crystal; space group; system; observed; method; remark; result
Zr4Si3Ge; P2/m; on the lattice of Ti4Si3Ge; -; TPSS; -; DOS within ~0.2 eV of EF 0.349 states/eV per atom
TiO2; P42/nmc; -; -; PET-MAD-S 1.6+D3(BJ) (machine-learned potential); doubtful: the cell is unstable against strain in DFT; "single-crystal elastic constant C11 283.1 GPa; single-crystal elastic constant C12 334.2 GPa; single-crystal elastic constant C13 68.61 GPa; single-crystal elastic constant C33 194.1 GPa; single-crystal elastic constant C44 -143.3 GPa"
SnHfSr2O6; I4/m; -; -; DFT-PBEsol; -; CBM effective mass 0.39 m₀
alpha-magnesium hydride; -; under 16 GPa; MgH2 (P42/mnm) at ambient pressure: volume = 10.27 Å³/atom (diffraction); vdW-DF-C09; -; cell volume per atom 8.2 Å³ per atom
AlB3N2As2; P3m1; -; -; SevenNet-0 (machine-learned potential); -; "single-crystal elastic constant C11 -554.2 GPa; single-crystal elastic constant C12 933.3 GPa; single-crystal elastic constant C13 92.72 GPa; single-crystal elastic constant C33 324.9 GPa; single-crystal elastic constant C44 9.20 GPa"
magnesium oxide (MgO); P63mc; -; -; DFT-PBE; -; CBM effective mass 0.34 m₀
MoAg; Cmmm; -2.4% biaxial strain in the (100) plane; -; DFT-r2SCAN; -; "DOS within ~0.2 eV of EF 0.665 states/eV per atom; mean magnitude of the group velocity on the Fermi surface 6.016 10⁵ m/s; mean biaxial stress (tension positive) -1.183 GPa"
GaBSb2; R3m; -; -; DFT-PBE; -; E_f 0.28 eV atom⁻¹